DFT results

CaSn2O3 (Pnma), ultrathin sheet, 1 monolayer by r2SCAN+D3(BJ) → E_vac − E_CBM 2.62 eV
Y2PdGa7 (P4mm) by optB88-vdW → density of electronic states g(E) within roughly 0.4 eV on either side of the Fermi level 0.302 states/eV per atom
Sr2ZnNBi (P21/m), (010) surface, 4.2 Å film by PBEsol → E_vac − E_CBM 2.19 eV
Mg3In2Ga, (010)-oriented film, film thickness ca. 14 Å, Miller indices {110} in the underlying tetragonal lattice, Ge substitution at the outermost Ga positions by HSE06 (remark: doubtful) → WF 3.76 eV
ZrTiCu (P4/nmm), (100) face, thickness t = 7.6 Å by HSE06 → calculated VBM–CBM gap 0.00 eV
Rb4KI5 (Immm) by HSE06 → lattice parameter along the a axis 5.219 Å, b lattice parameter 7.395 Å, lattice parameter c 26.12 Å
MgScTi4Co6 (I4/mmm) by PBEsol → total magnetic moment per atom 0.16 Bohr magnetons per atom
Ba2CoZnN (P4/mmm), Ga substituting for Co, 1 in 6 by r2SCAN → substitution energy 0.16 eV
Ba2Pt2Al (R-3m), (11-20) face, thickness t = 4.4 Å by HSE06 (remark: doubtful: it includes the strain energy of another functional's geometry) → surface formation energy 0.60 J m-2
Cu2GeSe3 (P31m), neutral V(Cu) (site 2 of 2), 36-atom supercell by r2SCAN → avg. 1NN radial relaxation around the defect (+ outward, − inward) -0.102 Å, largest host-atom relaxation distance 0.143 Å
ZnCd7SeTe7 (Pmm2) by r2SCAN (remark: doubtful) → extinction coefficient k at 589 nm 0.239, extinction coefficient k at 193 nm 2.254
zircon-type LuVO4, Zn(V), 1 of 6 replaced by HSE06 → calculated width of the largest electronic gap close to E_F 2.195 eV, calculated highest occupied to lowest unoccupied eigenvalue gap 0.000 eV, total magnetization of the cell 3 Bohr magnetons, maximum site-projected spin moment 0.615 Bohr magnetons; vs measured: undoped LuVO4 (I41/amd): band gap 3.79 eV (normal-incidence reflectance maximum)
In2Al3As5 (Cm), neutral Al(As) (site 3 of 5), 30-atom supercell by HSE06 → calculated width of the largest electronic gap close to E_F 0.713 eV, maximum site-projected spin moment 0.148 Bohr magnetons
WCrO4 (Cmmm), (010) face, thickness t = 6.7 Å by r2SCAN (remark: not the ground state) → density of electronic states g(E) within roughly 0.2 eV on either side of the Fermi level 0.254 states/eV per atom, degree of spin polarisation around E_F 79.74 %, maximum site-projected spin moment 2.845 Bohr magnetons
AlNbCN (P3m1), (11-20) face, thickness t = 4.8 Å by r2SCAN → WF 3.44 eV
Ru2CoAl2 (I4/mmm), (001) face, thickness t = 7.0 Å by PBEsol → WF 3.33 eV